| Compound | Space group | System | Method | Remark | Result | lab value |
|---|---|---|---|---|---|---|
| InSnS | R-3m, no. 166 | - | r2SCAN+D3(BJ) | - | formation energy per atom -0.38 eV/atom | - |
| Cu3SbSe4 | Pc, no. 7 | - | r²SCAN | - | DOS within ~0.4 eV of EF 0.519 states/eV per atom; total energy with respect to the I-42m-ordered phase 60.75 meV atom⁻¹ | - |
| Ti4AuHgC2 | P-6m2 | - | r²SCAN | - | DOS within ~0.2 eV of EF 0.621 states/eV per atom | - |
| SrVF6 | R-3m, no. 166 | spins ferromagnetic | r²SCAN | - | net magnetization 0.12 μ_B/atom | - |
| Sn3SiC | Ima2, no. 46 | at 2 GPa | DFT-LDA | - | theoretical bandgap 0.00 eV | - |
| TiScBr6 | R-3, no. 148 | - | r²SCAN | - | average volume per atom 28.0 Å³ per atom | - |
| Ag5Cu2 | I4/mmm, no. 139 | - | rMS-RPBEl | - | formation energy per atom 0.04 eV/atom | - |
| C4HN5 | P21/c | +0.5% uniaxial strain along [100] | r2SCAN+D3(BJ)-ATM | - | average volume per atom 12.4 Å³ per atom | unstrained C4HN5 (P21/c): volume 12.72 Å³/atom (200 K, diffraction) |
| LuCuZnAs2 | P3m1, no. 156 | - | r²SCAN | - | theoretical bandgap 0.26 eV | - |
| vacancy-ordered double perovskite Cs2HfBr6 | Fm-3m | on the lattice of Cs2PoBr6 | r²SCAN | without LO-TO splitting | ω_max(Γ) 197 1/cm | - |
| SnS2 | R-3m | at 4 GPa | r2SCAN+D3(BJ) | - | unit cell dimension a 3.610 Å; lattice constant c 49.95 Å; theoretical density 4.846 g cm⁻³; mean NN distance 2.545 Å; d_min(S–first shell) 2.544 Å; longest S–X distance (X = first-shell neighbor) 2.546 Å | SnS2 (rhombohedral R-3m) at ambient pressure: a = 3.64, c = 53 Å; SnS2 (α) at ambient pressure: density 4.5 g/cm³ |
| SbTaO4 | Cmc21 | - | r²SCAN | - | theoretical smallest direct gap 3.271 eV | SbTaO4 (Pna21): band gap 3.7 eV (powder, diffuse reflectance) |
| La2Pd4Pt2Al | C2/m | - | WC | - | DOS within ~0.2 eV of EF 0.360 states/eV per atom | - |
| HfMnCoSn | F-43m, no. 216 | on the lattice of TiMnCoSn | PET-OMat-S (machine-learned potential) | - | bulk modulus 237 GPa | - |
| NaAlTe2 | P-3m1, no. 164 | - | GGA-PBEsol | - | θD^el 235.3 K | - |
| Pd4Al3Ga3 | Pm | Pm order with 61% unlike pairs | PET-OMAD-S (machine-learned potential) | - | average volume per atom 15.9 Å³ per atom | - |
| manganese hexafluorotitanate | P-1, no. 2 | - | GGA-PBEsol | - | theoretical density 3.095 g cm⁻³; mean NN distance 1.900 Å; unit cell dimension a 5.425 Å; lattice parameter b 5.426 Å; lattice constant c 5.531 Å; mean distance d_avg of the 6 nearest atoms from the Ti site 1.876 Å | MnTiF6 (VF3 type, R-3c): density 3.09 g/cm³ (powder, X-ray density) |
| Pb2ZrTiO6 | Pmm2 | -1.5% biaxial strain in the (001) plane | DFT-LDA | doubtful | electron band mass 0.90 m_0 | - |
| aluminum phosphate | P6422, no. 181 | - | TPSS | doubtful: it includes the strain energy of another functional's geometry | formation energy per atom -2.68 eV/atom | AlPO4 (phase not stated): formation enthalpy -1733 kJ/mol (298 K) |
| Y2CrNiGe4 | Amm2, no. 38 | - | r²SCAN | not the ground state | formation energy per atom -0.56 eV/atom | - |
| hexagonal zinc metatitanate | - | +1% biaxial strain in the (0001) plane | HSE | doubtful | hole conductivity effective mass (directional harmonic mean) 1.387 m_0 | - |
| lutetium sulfide | Pnma, no. 62 | on the lattice of Sb2S3 | rev-vdW-DF2 | doubtful | k at 589 nm 0.128 | - |
| ordered Si0.375Ge0.625 | R3m, no. 160 | +1.5% biaxial strain in the (0001) plane | GGA-PBEsol | doubtful: the gap is so narrow that the bands may be inverted | electron band mass 0.11 m_0 | - |
| C40H24S2 | P-1 | - | rVV10 | - | electron band mass 0.89 m_0 | - |
| Ge4Se3Te | Pm | +1.6% uniaxial strain along [010], other dimensions held | rev-vdW-DF2 | - | hole conductivity effective mass (directional harmonic mean) 0.388 m_0; E_strained − E_unstrained 1.489 meV atom⁻¹; uniaxial tensile stress (negative in compression) 1.264 GPa | - |
| Ga4P3N | Pm-3m, no. 221 | on the lattice of Ga4As3N | PET-OMat-S (machine-learned potential) | - | speed of sound (longitudinal, polycrystalline) 4.484 km/s; transverse elastic wave velocity in the polycrystal 2.650 km/s; θD^el 336.7 K | - |
| Li2AuTaSe2S2 | Fmm2 | on the lattice of Li2AgTaSe2S2 | GGA-PBEsol | - | theoretical bandgap 0.47 eV | - |
| Sr2Cu2ZrSe5 | C2/m, no. 12 | - | r²SCAN | - | average volume per atom 23.5 Å³ per atom | - |
| O | Pnnm | - | rev-vdW-DF2 | doubtful | hole conductivity effective mass (directional harmonic mean) 4.604 m_0 | - |
| SrNiSeO6 | P312, no. 149 | on the lattice of SrNiTeO6 | DD-RSH-CAM | - | theoretical smallest direct gap 3.813 eV | - |
| SrLaPt2P2 | P-3m1 | - | HSE | - | theoretical bandgap 0.00 eV | - |
| AsOF | Cc, no. 9 | +1% biaxial strain in the (100) plane | HSE06+D3 | - | electron band mass 0.85 m_0 | - |